First-principles data

tetragonal Ge2 Np1 Pd2 [I4/mmm], (100) surface, film thickness 8.2 Å by DFT-LDA => magnetization M 0.85 μ_B/atom
SrSO3 [P21/m], (010) surface, 10.5 Å film by r2SCAN meta-GGA => calculated energy gap 4.54 eV
triclinic Cu2 La1 Ni1 [P-1], (001) surface, film thickness 6.0 Å by HSE12s => work function φ 3.92 eV
monoclinic barium metatitanate (BaTiO₃) [P2₁/m], substitutional cesium impurity at the barium site (CsBa), 1 in every 6 substituted by MACE-MPA-0 (machine-learned potential) => energy of substitution 3.10 eV
rhombohedral Co3 Cu1 Ru1 [R3m], (11-20) surface, film thickness 5.1 Å by PBEsol+DMFT => calculated energy gap 0.00 eV
tetragonal Cd4 S5 Zn1 [I-4] by PET-MAD-S 1.6 (machine-learned potential) => Voigt–Reuss–Hill shear modulus 18.45 GPa, aggregate Young's modulus Y (VRH) 50.47 GPa, c11 82.96 GPa, c12 50.28 GPa, c13 56.88 GPa, c33 77.00 GPa
cubic Al1 Cu1 Ga4 O8 [F-43m] by DFT-LDA => DOS near E_F (about ±0.4 eV) 0.480 states/eV per atom
orthorhombic Bi1 Pd14 Pt1 [Amm2], neutral platinum-on-palladium antisite defect (PtPd) (site 7 of 7), calculated in a cell of 32 atoms by vdW-DF-C09 => DOS near E_F (about ±0.4 eV) 1.511 states/eV per atom
rhombohedral Al1 Cr3 Mn2 S8 [R-3m], neutral sulfur self-interstitial (Sᵢ), calculated in a cell of 28 atoms by PBEsol+DMFT => largest persistent d-electron local moment in the paramagnet 4.740 μ_B, largest equal-time local magnetic moment of any d shell 4.768 μ_B
trigonal As2 Co1 Zr6 [P31m], neutral cobalt self-interstitial (Coᵢ), 27-atom cell, μ_i = μ_i(pure element) by DFT (PBEsol) => E_form 1.33 eV
rhombohedral Co1 Ir1 Ni2 Sc4 [R-3m], (11-20) surface, film thickness 4.4 Å by r2SCAN meta-GGA => E_surf 1.55 J/m²
ReB2-type RuB2 [P63/mmc], (10-10) surface, 10.0 Å film by MGGAC => work function φ 4.90 eV
orthorhombic calcium thiosilicate (Ca₂SiS₄) [Fddd], (010) surface, film thickness 11.9 Å by r2SCAN meta-GGA => electron affinity 3.12 eV
monoclinic Ag2 F5 Zn1 [Cc], substitutional cadmium impurity at the zinc site (CdZn), 1 in every 4 substituted by DFT (PBEsol) (remark: doubtful: the average over energy may be far from the value at the Fermi level itself, and can even change the other way) => DOS near E_F (about ±0.4 eV) 0.444 states/eV per atom
hexagonal C2 Ge1 In1 Sc4 [P-6m2] by DFT (PBEsol) => K_0 98 GPa
tetragonal Si7 Sn1 [I-42m], substitutional arsenic impurity at the tin site (AsSn), 1 in every 4 substituted by DFT (PBEsol) => calculated ε(lowest unoccupied) − ε(highest occupied) 0.000 eV
hexagonal Ir6 La1 Sn4 [P-6m2], neutral tin vacancy (VSn) (6-fold site), 33-atom cell, μ_i = μ_i(pure element) by PET-OMAD-S (machine-learned potential) => E_form 2.99 eV
monoclinic Ca3 Sr1 Zn8 [Cm] by r2SCAN+SOC => DOS near E_F (about ±0.4 eV) 0.502 states/eV per atom
tetragonal lanthanum orthovanadate [I4₁/amd], substitutional cadmium impurity at the vanadium site (Cd(V)), 1 in every 6 substituted by r2SCAN meta-GGA (remark: doubtful) => calculated largest energy gap near the Fermi level 2.644 eV, calculated ε(lowest unoccupied) − ε(highest occupied) 0.105 eV [observed: undoped LaVO4 (monoclinic monazite, P21/c): band gap 3.5 eV (powder)]
γ-Ni₃₁Si₁₂, neutral nickel vacancy (VNi) (site 8 of 8), 43-atom host supercell, Si-rich regime by DFT (PBEsol) => E_form 0.32 eV
rhombohedral Co7 Pt6 [R-3m] by MEAM (force field) => softest optical mode frequency at q = 0 (negative if unstable) 116.9 cm-1
rhombohedral In1 O3 Sb1 [R3m], (11-20) surface, film thickness 5.9 Å by DFT (PBEsol) (remark: doubtful: the cells may differ in a second way, such as a distortion that only some of them made, so their differences needn't come from the stated change) => VBM depth below vacuum 6.60 eV
rhombohedral Se1 Si1 Y2 [R-3m], (10-10) surface, film thickness 7.0 Å by r2SCAN+D3(BJ) => work function φ 3.81 eV
monoclinic Cs1 F5 Rb4 [C2/m], (100) surface, film thickness 5.8 Å by HSE06 hybrid DFT => VBM depth below vacuum 6.23 eV